crystal	symmetry	system	experiment	functional	remark	calculated electronic band gap [eV]
cubic perovskite CdCsF3	-	+1% uniaxial strain parallel to [110]	-	RPBE	-	3.6
ZrSi2O6	C2	+1.2% uniaxial strain along [010]	-	LDA	-	5.0
SnTiS4	P3m1	-	-	GW (G₀W₀@PBE)	-	1.4
NiAsSe3	C2/m	[100], [010] shear strain component = +4.5%	-	LDA	-	0.0
NbTaLi2O6	R-3	-	-	LDA	-	2.8
Zn2STe	R3m	-	ZnS0.5Te0.5 (alloy): band gap 2.36 eV	GLLB-SC	-	0.9
CuNiHf2	Amm2	(001)-plane biaxial strain: +1%	-	PBE	-	0.0
Ga5AsSb4	P4/mmm	on the lattice of In5AsSb4	unstrained GaAs0.2Sb0.8 (alloy, F-43m): band gap 0.68 eV (polycrystal, 300 K, optical)	optB86b-vdW	-	0.0
ReMo2NbS8	P3m1	-	-	PBE+D3(BJ)	-	0.0
W2SSe3	P3m1	-0.75% uniaxial strain parallel to [1-100]	-	r²SCAN+D3(BJ)	-	1.1
Ti2PbCaO5S	Amm2	-	-	r²SCAN+rVV10	-	2.0
Al8ScEu	C2/m	-0.75% uniaxial strain parallel to [010]	-	LDA	-	0.0
In3GaSe2S2	P3m1	at 6 GPa	-	HSE06@PBE	-	1.6
Al3GaCdMgO8	R3m	-	-	PBE+D3(BJ)	-	3.2
HgMgS2	R3m	-	-	HSE06@PBE	-	1.7
SnSi3C4	P3m1	+2% biaxial strain in the (0001) plane	-	GW (G₀W₀@PBE)	-	1.9
FeCrB8	P2/m	(001)-plane biaxial strain: -1.2%	-	PBEsol	-	0.0
Al2NP	P-3m1	-	-	TPSS	-	0.0
K6NBr3	Fm-3m	fixed K6NI3 cell	-	PBEsol	-	0.0
beta-tridymite SiO2	P6_3/mmc	-	SiO2 (amorphous): band gap 8.8 eV (photoconductivity threshold taken as the gap)	HSEsol	-	7.2
NbTaO5	Cmcm	pressurized to 8 GPa	-	HSE06@PBE	-	4.4
β-NaS	P63/mmc	-	-	revPBE	-	1.3
Ga2TeS	P-6m2	-	-	HSE06	-	0.7
GeSi5N8	Pm	-1% uniaxial strain parallel to [100]	-	GFN1-xTB (tight binding)	-	4.0
AlGe2TaO6	P4/mmm	-	-	PBE	-	1.3
Hf2SnGeO8	Immm	-0.8% biaxial strain in the (001) plane	-	HSE06	-	3.6
InGaAlP3	P3m1	-	-	HSE06@PBE	-	1.9
TiZrO4	P-4m2	pressurized to 5 GPa	TiZrO4 (alloy, Pbcn) at ambient pressure: band gap 3.65 eV (diffuse reflectance at room temperature)	GW (G₀W₀@PBE)	-	3.9
AuCu2Br3	P3m1	-	-	LDA	doubtful: so small a gap may close between the k-points	0.1
GaS	-	sheet	-	HSE06@PBE	-	3.2
FeBi2LaO6	R3	pressurized to 15 GPa	-	PBE0	-	3.9
w-AlN	-	-	band gap 6.0 eV (direct)	GW (G₀W₀@LDA)	-	5.8